First-principles data

With r2SCAN, we obtain for Ga3AlO6 (Cm) a computed widest gap near the Fermi level of 3.154 eV and a computed gap between filled and empty levels of 3.154 eV. As measured, Al0.5Ga1.5O3 (alloy, monoclinic beta, C2/m) has a band gap of 5.15 eV (film, XPS energy loss onset).
With HSE06, we obtain for the V_{Li}^0 defect (14-fold site) in tetragonal LiH2N (32-atom supercell) a computed widest gap near the Fermi level of 3.566 eV, a computed gap between filled and empty levels of 0.000 eV, a net spin moment of the cell of 1 μB and a largest spin moment on one atom of 0.196 μB.
Calculations on WMo3SeTe7 (P3m1) with HSE06@PBE yield a computed widest gap near the Fermi level of 0.903 eV and a computed gap between filled and empty levels of 0.903 eV.
With PBE, we obtain for the In_{Ge} defect in Ge2SiN4 (I-42d) (12.5% In substitution) a computed widest gap near the Fermi level of 2.145 eV and a computed gap between filled and empty levels of 0.000 eV.
Calculations on stishovite (silicon dioxide) (+1% biaxial strain in the (001) plane) with HSE06@PBE yield a computed widest gap near the Fermi level of 7.028 eV and a computed gap between filled and empty levels of 7.028 eV. As measured, unstrained SiO2 (P42/mnm) has an optical gap of 8.75 eV (single crystal, 290 K, optical absorption threshold).
With HSE06+D3(BJ)-ATM, we obtain for InGa3Al2N6 (Cm) a computed widest gap near the Fermi level of 3.062 eV and a computed gap between filled and empty levels of 3.062 eV.
Calculations on the P_{S} defect in tin(IV) sulfide (I41/amd) (substituted fraction x = 1/16) with HSE06 (remark: doubtful) yield a computed widest gap near the Fermi level of 0.499 eV. In the lab, undoped SnS2 (hexagonal, P-3m1) shows a band gap of 2.3 eV.
With r2SCAN, we obtain for Pb3STe2 (I4/mmm) a computed widest gap near the Fermi level of 0.447 eV and a computed gap between filled and empty levels of 0.447 eV.
Calculations on α-germanium monotelluride (R3m) with GLLB-SC yield a computed widest gap near the Fermi level of 0.805 eV and a computed gap between filled and empty levels of 0.805 eV. In the lab, it shows an optical gap of 0.8 eV (crystalline, approximate absorption edge, probably Burstein-shifted above the true gap).
Calculations on SnSeO4 (Pnma) with BLYP yield a computed widest gap near the Fermi level of 2.626 eV and a computed gap between filled and empty levels of 2.626 eV.
Calculations on LiInAsCl (R3m) with GLLB-SC yield a computed widest gap near the Fermi level of 1.758 eV and a computed gap between filled and empty levels of 1.758 eV.
Calculations on the V_{Y}^0 defect in ScY2AlN4 (P-42m) (32-atom supercell) with LDA (remark: doubtful: the moment doesn't fit the electron count, so bands are partly filled on this k-mesh) yield a computed widest gap near the Fermi level of 0.998 eV and a computed gap between filled and empty levels of 0.000 eV.
Calculations on Cu4InGa3O8 (C2/m) with LDA yield a computed widest gap near the Fermi level of 0.909 eV and a computed gap between filled and empty levels of 0.909 eV.
Calculations on the S_{Cl} defect (5-fold site) in trigonal cesium antimony chloride (P321) (substituted fraction x = 1/18) with PBEsol+D3 yield a computed widest gap near the Fermi level of 1.568 eV and a computed gap between filled and empty levels of 0.000 eV. Experimentally, undoped Cs3Sb2Cl9 (P321) has a band gap of 2.96 eV (powder, diffuse reflectance).
With HSE06@PBE, we obtain for a neutral Se vacancy in WSe2 (P63/mmc) (under -3% of biaxial strain in the (0001) plane, 24-atom cell) a computed widest gap near the Fermi level of 1.239 eV and a computed gap between filled and empty levels of 1.239 eV. In experiments on WSe2 (P63/mmc), the band gap is 1.2 eV (n-type).
Calculations on a neutral Sc vacancy in ScIn2GaO6 (R3) (40-atom cell) with HSE06 yield a computed widest gap near the Fermi level of 1.534 eV, a computed gap between filled and empty levels of 1.302 eV, a net spin moment of the cell of 3 μB and a largest spin moment on one atom of 0.629 μB.
Calculations on Zr substituting for In (site 2 of 2) in InGaAlN3 (Cm) (1 in 6) with PBE yield a computed widest gap near the Fermi level of 1.445 eV and a computed gap between filled and empty levels of 0.000 eV.
With AM05, we obtain for the N_{O} defect in calcite-type scandium borate (8.33% N substitution) a computed widest gap near the Fermi level of 2.538 eV and a computed gap between filled and empty levels of 0.699 eV.
With HSE06@PBE, we obtain for the V_{O}^0 defect (site 1 of 4) in HZO (P21/m) (24-atom supercell) a computed widest gap near the Fermi level of 3.533 eV and a computed gap between filled and empty levels of 1.883 eV.
Calculations on the I_{Se} defect in MgAl2S2Se2 (R-3m) (-2.4% biaxial strain in the (0001) plane (indexed on the ordered cell), 25% I doping) with LDA yield a computed widest gap near the Fermi level of 1.033 eV and a computed gap between filled and empty levels of 0.000 eV.
With vdW-DF-cx, we obtain for the Ti_{In} defect in Ba3In2O5F2 (I4/mmm) (substituted fraction x = 1/4) a computed widest gap near the Fermi level of 1.985 eV and a computed gap between filled and empty levels of 0.000 eV.
Calculations on the Se_{S}^0 defect in HfSSe (P21/m) (24-atom supercell) with PBE+D3(BJ) yield a computed widest gap near the Fermi level of 0.450 eV and a computed gap between filled and empty levels of 0.450 eV.
Calculations on Mo2Se3Te (P3m1) with PBE+D3(BJ) yield a computed widest gap near the Fermi level of 0.568 eV and a computed gap between filled and empty levels of 0.568 eV. Experiment gives Mo2Se3Te (alloy, P63/mmc) an optical gap of 1.42 eV (1 layer, photoluminescence peak).
Calculations on spinel cobalt chromite with r2SCAN0 yield a computed widest gap near the Fermi level of 5.115 eV, a computed gap between filled and empty levels of 5.115 eV and a largest spin moment on one atom of 2.897 μB. Experiment gives CoCr2O4 (Fd-3m) a band gap of 2.5 eV (single crystal, 10 K, optical conductivity onset from reflectivity).
With rSCAN, we obtain for Cd5HgS3Te3 (Pm) a computed widest gap near the Fermi level of 0.455 eV and a computed gap between filled and empty levels of 0.455 eV.
Calculations on rock-salt lead sulphide with PBE yield a computed widest gap near the Fermi level of 0.282 eV and a computed gap between filled and empty levels of 0.282 eV. Experiment gives PbS (Fm-3m) a band gap of 0.42 eV (NaCl type).
Calculations on the Li_{C} defect in a sheet of carbon (substituted fraction x = 1/32) with PBE (remark: doubtful: the moment doesn't fit the electron count, so bands are partly filled on this k-mesh) yield a computed widest gap near the Fermi level of 0.424 eV and a computed gap between filled and empty levels of 0.000 eV.
Calculations on the O_{i}^0 defect in MgCdZn2O4 (Pm) (32-atom supercell) with HSE06@PBE yield a computed widest gap near the Fermi level of 2.550 eV and a computed gap between filled and empty levels of 2.550 eV.
With PBE, we obtain for the Ta_{Mo} defect (site 1 of 3) in WMo3SSe7 (P3m1) (substituted fraction x = 1/9) a computed widest gap near the Fermi level of 0.582 eV and a computed gap between filled and empty levels of 0.000 eV.
With PBE0+D4, we obtain for Bi substituting for As (site 2 of 3) in Ga5P2As3 (R3m) (1 in 12) a computed widest gap near the Fermi level of 1.915 eV and a computed gap between filled and empty levels of 1.915 eV. When undoped GaAs0.6P0.4 (alloy, F-43m) is measured, the band gap is 1.91 eV (300 K).
With PBEsol, we obtain for the V_{N}^0 defect (site 3 of 3) in Ga2AlN3 (Cmc21) (24-atom supercell) a computed widest gap near the Fermi level of 1.990 eV and a computed gap between filled and empty levels of 0.000 eV. In the lab, Ga2AlN3 (alloy, P63mc) shows a band gap of 4.09 eV (film, photoluminescence peak).
With PBE0, we obtain for the Te_{Se} defect in chalcopyrite copper gallium selenide (substituted fraction x = 1/20) a computed widest gap near the Fermi level of 2.202 eV and a computed gap between filled and empty levels of 2.202 eV. When undoped CuGaSe2 (chalcopyrite, I-42d) is measured, the band gap is 1.7 eV.